CsCl-type RbBr (Pm-3m) by r2SCAN+SOC → me* 0.33 m₀
monoclinic ordered Hf0.5Ti0.5Ta0.5Nb0.5N2 (P2/m), 1 + 1 superlattice by r2SCAN → density 10.85 g/cm^3, average nearest-neighbor distance 2.188 Å, lattice constant a 5.360 Å, unit-cell edge length b 3.103 Å, unit-cell parameter c 5.428 Å, angle between the a and c axes of the conventional cell 109.4 degrees
wurtzite AlSb by PET-OMat-S (machine-learned potential) → atomic volume 30.2 A^3/atom [experimental value: AlSb (F-43m): volume = 28.86 Å³/atom (diffraction)]
MoSTe, atomically thin sheet, two layers, parallel, S over Mo by PBE+D3(BJ) → lattice constant a 3.320 Å, average nearest-neighbor distance 2.516 Å, geometric thickness (center to center of the outermost atoms) 9.745 Å, spacing d between monolayer centers in the bilayer 6.358 Å
CdCl2, atomically thin sheet, two layers, turned 180°, Cl over a deeper Cl by HSE03 → valence band maximum below the vacuum level 8.78 eV
wolframite-type O4ScTa by LDA → formation energy -3.58 eV/atom
4H-SeZn (P6_3mc) by PBEsol → density 5.363 g/cm^3, average nearest-neighbor distance 2.438 Å, lattice constant a 3.980 Å, unit-cell parameter c 13.03 Å, average distance from Se to its 4 nearest neighbors 2.439 Å [experimental value: SeZn (cubic, F-43m): density = 5.26 g/cm³]
orthorhombic ordered Ga0.5Al0.5N (Pmc2_1) by HSE06 → calculated VBM–CBM gap 4.33 eV
O3PV, atomically thin sheet by PBE (remark: doubtful: a missing or small moment may come from starting with too little spin, or none) → electron affinity (EA) 4.85 eV
cubic perovskite CsF3Hg by PBE → atomic volume 20.4 A^3/atom [experimental value: volume = 19.09 Å³/atom (diffraction)]
trigonal ordered HgSi0.5Ge0.5N2 (P3m1), 1 + 1 superlattice by r2SCAN (remark: doubtful) → DOS within ~0.4 eV of EF 0.090 states/eV per atom
tetragonal CoGe2NiSi2 (P4mm), 1 + 1 superlattice by PET-OMat-S (machine-learned potential) → VRH shear modulus G 38.62 GPa, isotropic Young's modulus in the Voigt–Reuss–Hill (VRH) scheme 105.5 GPa, maximum phonon frequency at Γ (simulation cell) 327.3 cm⁻¹
orthorhombic AgAuLi2O4Pd2 (Pmm2), 2 + 2 superlattice by LDA (remark: doubtful: the gap is so narrow that the bands may be inverted) → hole effective mass (harmonic mean over directions) 0.479 m₀
CsKAl2F8 (P-4m2), 2 + 2 superlattice by HSE06@PBE → calculated VBM–CBM gap 8.90 eV
MnFeNi2Ge2 (P-6m2), 2 + 2 superlattice by PBE → total magnetic moment per atom 0.88 μB/atom
tetragonal GaRe3 (I4/mmm) by PBEsol → formation energy 0.26 eV/atom
tetragonal ordered Al0.5Ga0.5P0.5As0.25Sb0.25 (P-4), 2 + 2 superlattice by PBEsol → density 4.112 g/cm^3, average nearest-neighbor distance 2.413 Å, lattice constant a 5.683 Å, unit-cell parameter c 11.30 Å, average distance from Ga to its 4 nearest neighbors 2.456 Å, average distance from Al to its 4 nearest neighbors 2.464 Å
SbScSeTe2, atomically thin sheet, two layers, turned 180°, Se over a deeper Te by LDA (remark: doubtful) → valence band maximum below the vacuum level 5.85 eV
InTe, sheet, two layers, turned 180°, Te over In by optB86b-vdW → calculated minimum direct band gap 1.069 eV
tetragonal Cu3Se2 (P4mm) by PBEsol → atomic volume 16.2 A^3/atom [experimental value: Cu3Se2 (P-421m): volume = 17.56 Å³/atom (diffraction)]
tetragonal ordered Ga0.5Al0.5As0.5P0.5 (P-4m2), 4 + 4 superlattice by GLLB-SC → hole effective mass (harmonic mean over directions) 0.301 m₀
SSeW, atomically thin sheet, two layers, parallel, S over W by PBE+D3(BJ) (remark: doubtful) → electron affinity (EA) 3.27 eV
Al2S4Zn, atomically thin sheet, two layers, parallel, S over Al by PBE+D3(BJ) (remark: doubtful) → workfunction 3.16 eV
K2SeBr3Cl3 (R-3m), 2 + 2 superlattice by SCAN (remark: doubtful) → me* 0.47 m₀